Computed values

[r2SCANh] YGa4N5 in C2/m: computed bandgap = 2.60 eV
[rSCAN] MoSSe, free-standing 2D crystal, -2% biaxial strain in its plane: computed bandgap = 1.75 eV
[HSE06@PBE] ordered GaTe₀.₂₅Se₀.₇₅ in P3m1, +2.25% shear strain between [1-100] and [0001]: computed bandgap = 1.07 eV
[HSEsol] Ag₂Ga₂SSe₃ in P3m1: computed bandgap = 0.00 eV
[PBE] m-HfO₂: computed bandgap = 4.03 eV [experiment: band gap = 5.7 eV (monoclinic)]
[r2SCAN] IrRhAl₂ in P4/mmm: computed bandgap = 0.00 eV
[HSE06@PBE] ordered Sn₀.₅Si₀.₅O₂ in Cc: computed bandgap = 4.54 eV
[HSE06@PBE] rutile-type ZrO2 in P42/mnm, -1% biaxial strain in the (001) plane: computed bandgap = 5.64 eV [experiment: unstrained ZrO2 (phase not stated): band gap = 5.8 eV (indirect)]
[HSE06@PBE] Cd2SnSiN4 in Pc, +1.5% shear strain between [010] and [001]: computed bandgap = 1.61 eV
[WC] CsK₃Hg₄Sb₄ in P2/m, +4.5% uniaxial strain along [100]: computed bandgap = 0.00 eV
[LDA] Sc2GaAl2As5 in Imm2: computed bandgap = 1.00 eV
[PBE] beta-Si₃N₄, -1.6% biaxial strain in the (0001) plane: computed bandgap = 4.01 eV [experiment: unstrained Si3N4 (amorphous): band gap = 5.0 eV (approximate value)]
[HSE06@PBE] ordered In₀.₅Al₁.₅O₃ in R3: computed bandgap = 5.42 eV
[PBE] stishovite (SiO₂) in P4₂/mnm: computed bandgap = 4.87 eV [experiment: optical gap = 8.75 eV (single crystal, 290 K, optical absorption threshold)]
[PBEsol] ZrTaTi₂Si₄ in Cmmm, +1% uniaxial strain along [100]: computed bandgap = 0.00 eV
[PBE] RbTeSeO₆ in Imma, on the lattice of CsTeSeO6: computed bandgap = 0.00 eV